Pt4 S6 Se1 Te1 (Cm)
functional: r²SCAN+D3(BJ)
mass density: 8.263 g cm⁻³
mean nearest-neighbor separation: 2.417 Å
lattice constant a: 10.40 Å
b: 7.250 Å
unit-cell parameter c: 8.142 Å
interaxial angle β in the conventional cell: 129.5 deg

Co2 Cu1 Nb2 (P4/mbm)
functional: r2SCAN meta-GGA
mass density: 8.813 g cm⁻³
mean nearest-neighbor separation: 2.460 Å
lattice constant a: 6.818 Å
unit-cell parameter c: 2.977 Å
Nb–neighbour distance averaged over the 6 closest atoms: 2.514 Å

Al2 Hf1 Mg1 O6 (R3)
functional: HSE06 hybrid DFT
mass density: 6.064 g cm⁻³
mean nearest-neighbor separation: 1.901 Å
lattice constant a: 5.021 Å
unit-cell parameter c: 13.28 Å
Al–neighbour distance averaged over the 6 closest atoms: 1.929 Å

Ba3 O2 S3 Si1 (Cmm2)
functional: HSE06 hybrid DFT
mass density: 4.086 g cm⁻³
mean nearest-neighbor separation: 2.304 Å
lattice constant a: 8.327 Å
b: 9.229 Å
unit-cell parameter c: 6.010 Å
avg. NN distance (O): 1.625 Å

Al4BN4P (Cm)
functional: r2SCAN meta-GGA
mass density: 3.176 g cm⁻³
mean nearest-neighbor separation: 1.825 Å
lattice constant a: 16.91 Å
b: 3.079 Å
unit-cell parameter c: 4.255 Å
interaxial angle β in the conventional cell: 103.9 deg

FePd4CoPt3 (Cm)
functional: DFT (PBEsol)
mass density: 14.76 g cm⁻³
mean nearest-neighbor separation: 2.632 Å
lattice constant a: 8.564 Å
b: 3.835 Å
unit-cell parameter c: 8.113 Å
interaxial angle β in the conventional cell: 108.0 deg

Ga1 Mo2 Ta4 Zn3 (Amm2)
functional: r2SCAN meta-GGA
remark: doubtful
mass density: 12.44 g cm⁻³
mean nearest-neighbor separation: 2.503 Å

Al2 Ga1 In1 P2 Sb2 (P1)
functional: r2SCAN meta-GGA
mass density: 4.394 g cm⁻³
mean nearest-neighbor separation: 2.476 Å
lattice constant a: 5.912 Å
b: 5.923 Å
unit-cell parameter c: 7.181 Å
Ga–neighbour distance averaged over the 4 closest atoms: 2.528 Å

Hg1 K1 Sn1 Te4 Tl1 (I222)
functional: r2SCAN meta-GGA
mass density: 6.479 g cm⁻³
mean nearest-neighbor separation: 3.013 Å
lattice constant a: 7.360 Å
b: 8.593 Å
unit-cell parameter c: 8.698 Å
Tl–neighbour distance averaged over the 10 closest atoms: 3.678 Å

Co5 V1 (C2/m)
functional: r2SCAN meta-GGA
remark: doubtful
mass density: 8.582 g cm⁻³
mean nearest-neighbor separation: 2.475 Å
lattice constant a: 7.966 Å
b: 3.531 Å
unit-cell parameter c: 5.023 Å
interaxial angle β in the conventional cell: 108.8 deg

Y3In3Se5S (Cm)
functional: DFT (PBEsol)
mass density: 5.336 g cm⁻³
mean nearest-neighbor separation: 2.868 Å
lattice constant a: 6.970 Å
b: 12.07 Å
unit-cell parameter c: 8.027 Å
interaxial angle β in the conventional cell: 106.8 deg

O2 Se6 Si1 Sn3 (C222)
functional: r2SCAN meta-GGA
mass density: 5.503 g cm⁻³
mean nearest-neighbor separation: 2.286 Å
lattice constant a: 7.328 Å
b: 9.620 Å
unit-cell parameter c: 7.619 Å
avg. NN distance (O): 1.712 Å

Cr2 Ga2 S5 Se1 (Cm)
functional: r²SCAN+rVV10
mass density: 4.050 g cm⁻³
mean nearest-neighbor separation: 2.312 Å
lattice constant a: 18.42 Å
b: 3.623 Å
unit-cell parameter c: 5.935 Å
interaxial angle β in the conventional cell: 91.82 deg

Nb3 S3 Se3 Ta1 (Pm)
functional: r2SCAN meta-GGA
mass density: 6.782 g cm⁻³
mean nearest-neighbor separation: 2.498 Å
lattice constant a: 6.421 Å
b: 3.411 Å
unit-cell parameter c: 9.137 Å
interaxial angle β in the conventional cell: 104.1 deg

CZGSe (I-4)
functional: r2SCAN meta-GGA
mass density: 5.534 g cm⁻³
mean nearest-neighbor separation: 2.407 Å
lattice constant a: 5.602 Å
unit-cell parameter c: 11.11 Å
Se–neighbour distance averaged over the 4 closest atoms: 2.419 Å
observed: a = 5.61 Å (X-ray diffraction); Cu2ZnGeSe4 (stannite, I-42m): density = 5.52 g/cm³ (X-ray)

Fe1 Ni1 Te8 Y10 (P4/m)
functional: r2SCAN meta-GGA
mass density: 5.875 g cm⁻³
mean nearest-neighbor separation: 2.838 Å
lattice constant a: 9.677 Å
unit-cell parameter c: 6.110 Å
Ni–neighbour distance averaged over the 4 closest atoms: 2.640 Å
Fe–neighbour distance averaged over the 4 closest atoms: 2.529 Å

ZrTiNi2Si2 (Amm2)
functional: r2SCAN meta-GGA
mass density: 5.887 g cm⁻³
mean nearest-neighbor separation: 2.489 Å
Zr–neighbour distance averaged over the 12 closest atoms: 2.962 Å

Al1 Ga1 O6 Sc2 (R-3)
functional: DFT (PBEsol)
mass density: 4.595 g cm⁻³
mean nearest-neighbor separation: 1.943 Å
lattice constant a: 5.189 Å
unit-cell parameter c: 13.14 Å
Sc–neighbour distance averaged over the 3 closest atoms: 2.041 Å

InGaAlTe3 (Cm)
functional: HSE06+D3
mass density: 4.998 g cm⁻³
mean nearest-neighbor separation: 2.624 Å
lattice constant a: 18.12 Å
b: 4.158 Å
unit-cell parameter c: 10.86 Å
interaxial angle β in the conventional cell: 105.1 deg

As3 Sc4 Te3 Y2 (P-1)
functional: r2SCAN meta-GGA
mass density: 5.486 g cm⁻³
mean nearest-neighbor separation: 2.800 Å
lattice constant a: 7.028 Å
b: 7.032 Å
unit-cell parameter c: 7.212 Å
Sc–neighbour distance averaged over the 6 closest atoms: 2.885 Å

As2 B8 Bi3 P2 Sb1 (Pm)
functional: HSE06 hybrid DFT
mass density: 6.813 g cm⁻³
mean nearest-neighbor separation: 2.084 Å
lattice constant a: 6.156 Å
b: 3.553 Å
unit-cell parameter c: 11.85 Å
interaxial angle β in the conventional cell: 99.97 deg

Ni8 Ti1 Zr7 (I4/mmm)
functional: r2SCAN meta-GGA
mass density: 7.462 g cm⁻³
mean nearest-neighbor separation: 2.674 Å
lattice constant a: 6.401 Å
unit-cell parameter c: 12.56 Å
Ti–neighbour distance averaged over the 8 closest atoms: 2.977 Å
Zr–neighbour distance averaged over the 8 closest atoms: 2.733 Å

Nb5 Ni6 Ti1 (Immm)
functional: r2SCAN meta-GGA
mass density: 8.519 g cm⁻³
mean nearest-neighbor separation: 2.510 Å
lattice constant a: 4.261 Å
b: 6.559 Å
unit-cell parameter c: 12.06 Å
Ni–neighbour distance averaged over the 13 closest atoms: 2.754 Å

Ba2PbSrO4 (Cmmm)
functional: HSE06 hybrid DFT
mass density: 6.806 g cm⁻³
mean nearest-neighbor separation: 2.657 Å
lattice constant a: 7.606 Å
b: 10.69 Å
unit-cell parameter c: 3.800 Å
Ba–neighbour distance averaged over the 6 closest atoms: 2.684 Å